Calculated properties

crystal	space group	case	experiment	method	remark	theoretical energy gap [eV]
epsilon-FeSi-type NiSi	-	ε = +4.5% along [110], all other strain components zero	unstrained NiSi (Pnma): band gap 0 eV (metallic, no gap)	PBE	-	0.00
Co3Ru3Nb2	P-4m2	ε = +1% along [100], all other strain components zero	-	PBEsol	-	0.00
CuSO4	Pmn21	-	-	PW91	-	0.00
SnCo2Si	Imm2	-	-	r²SCAN	-	0.00
CuInO	Aem2	-1% strain applied along the [100] axis	-	PBE	-	0.00
Hg2STe	P3m1	+2% uniaxial strain along [0001]	-	PBE0	doubtful: the run may have ended in a false, metastable or unconverged electronic or spin state	0.50
RbGeI3	Pm-3m	under an applied pressure of 1.5 GPa	-	PBE	-	0.32
HgInAsS3	Cc	in the unit cell of AgHgAsS3	-	PBE0@PBE	doubtful: the step to a band edge, which was taken from another method's bands, may not hold here	1.06
ZrHfBr3Cl3	P31m	under an applied pressure of 1.5 GPa	-	PBE+D3(BJ)	-	0.00
Cu3NaO2	R-3m	-	-	r2SCAN+D3(BJ)	-	1.54
HfO2	P42/nmc	+2% biaxial strain in the (110) plane, other dimensions held	unstrained HfO2 (phase not stated): band gap 6.0 eV	HSE06@PBE	-	6.47
GeSb2Se2Te2	-	two-dimensional crystal	-	HSE06@PBE	-	0.86
Rb3NbO8	I-42m	-	-	vdW-DF-cx	-	2.75
Pb2OSe	P-4m2	-	-	r2SCANh	-	0.74
Ge2Si3	R-3m	(11-20) biaxial strain, ε = +3%	-	LDA	doubtful: the gap is so narrow that the bands may be crossed or inverted	0.03
InAlP2	P4/mmm	-	In0.5Al0.5P (zincblende random alloy, F-43m): smallest direct gap 2.6 eV (film, low-temperature optical absorption)	r²SCAN	-	0.00
Mo2W2SSe7	P3m1	biaxially strained by -2.4% in the (0001) plane, cell otherwise fixed	-	PBE0@PBE	-	1.68
antifluorite Mg2C	-	-3.6% strain applied along the [001] axis	-	LDA	-	0.58
Mo4SSe7	Pm	-	-	PBE0@PBE	-	2.00
GaAs	-	ε = +3% along [110], all other strain components zero	unstrained GaAs (sphalerite, F-43m): band gap 1.43 eV (at Γ)	mBJ	-	0.83
Al2B4N5P	P3m1	-	-	PBE0	-	1.70
ZnSnO3	R3c	+2% biaxial strain in the (0001) plane	unstrained ZnSnO3 (R3c): band gap 3.4 eV	HSE06@PBE	-	2.51
PbSiGe2	Pmm2	ε = +4.5% along [100], all other strain components zero	-	PBE	-	0.00
Sc3InN4	Pmm2	(001) biaxial strain, ε = +2%	-	r²SCAN	-	1.77